With LDA, we obtain for Au4NBr (P-43m) (remark: without LO-TO splitting) a highest-frequency Γ mode without LO–TO splitting of 681 cm-1.
With PBEsol, we obtain for Co1 Mg1 O3 (Pm-3m) (remark: without LO-TO splitting) a highest-frequency Γ mode without LO–TO splitting of 692 cm-1.
Calculations on Co2 Fe1 Mn1 (P4/mmm) with PET-OMat-S (machine-learned potential) (remark: without LO-TO splitting) yield a highest-frequency Γ mode without LO–TO splitting of 299 cm-1.
Calculations on Pt1 S5 Se1 Sn2 (P3m1) with PET-OMat-S+D3(BJ) (machine-learned potential) (remark: without LO-TO splitting) yield a highest-frequency Γ mode without LO–TO splitting of 343 cm-1.
With SevenNet-l3i5 (machine-learned potential), we obtain for Pb2BiTaS6 (C2/m) (remark: without LO-TO splitting) a highest-frequency Γ mode without LO–TO splitting of 391 cm-1.
Calculations on Ni1 Si1 Ti1 (F-43m) (+0.8% uniaxial strain along [111]) with PBE (remark: without LO-TO splitting) yield a highest-frequency Γ mode without LO–TO splitting of 328 cm-1.
Calculations on antiperovskite Ca3NBi (Pm-3m) with SevenNet-0 (machine-learned potential) (remark: without LO-TO splitting) yield a highest-frequency Γ mode without LO–TO splitting of 273 cm-1.
Calculations on Ge3 Pb3 Sn2 (P3m1) with PBE (remark: without LO-TO splitting) yield a highest-frequency Γ mode without LO–TO splitting of 188 cm-1.
Calculations on O3 Pb1 Ti1 (Pm-3m) (at 8 GPa) with PBEsol (remark: without LO-TO splitting) yield a highest-frequency Γ mode without LO–TO splitting of 533 cm-1. Measurements on O3 Pb1 Ti1 (tetragonal, P4mm) at ambient pressure find a highest zone-centre phonon of 794 cm⁻¹ (single crystal, A1(LO3) mode, Raman).
With PET-MAD-S 1.6 (machine-learned potential), we obtain for C1 Ge3 (P-3m1) (remark: without LO-TO splitting) a highest-frequency Γ mode without LO–TO splitting of 711 cm-1.
Calculations on B1 ZrN (+2.25% uniaxial strain along [001], other dimensions held) with PET-OMAD-S (machine-learned potential) (remark: without LO-TO splitting) yield a highest-frequency Γ mode without LO–TO splitting of 492 cm-1.
With PET-OMat-S (machine-learned potential), we obtain for CdZnSeTe (P3m1) (+1% biaxial strain in the (0001) plane) (remark: without LO-TO splitting) a highest-frequency Γ mode without LO–TO splitting of 170 cm-1.
With SevenNet-l3i5 (machine-learned potential), we obtain for Co1 Cu2 Ni1 (P4mm) (remark: without LO-TO splitting) a highest-frequency Γ mode without LO–TO splitting of 352 cm-1.
Calculations on PbGeO2 (Cmc21) with SevenNet-l3i5 (machine-learned potential) (remark: without LO-TO splitting) yield a highest-frequency Γ mode without LO–TO splitting of 522 cm-1.
With MACE-MPA-0 (machine-learned potential), we obtain for Ge1 Pd2 Pt2 Si3 (Pm) (remark: without LO-TO splitting) a highest-frequency Γ mode without LO–TO splitting of 340 cm-1.
With MS2, we obtain for zinc-blende ScN (remark: without LO-TO splitting) a highest-frequency Γ mode without LO–TO splitting of 507 cm-1. In experiments on ScN (Fm-3m), the highest zone-centre phonon is 340.7 cm⁻¹ (film, spectroscopic ellipsometry).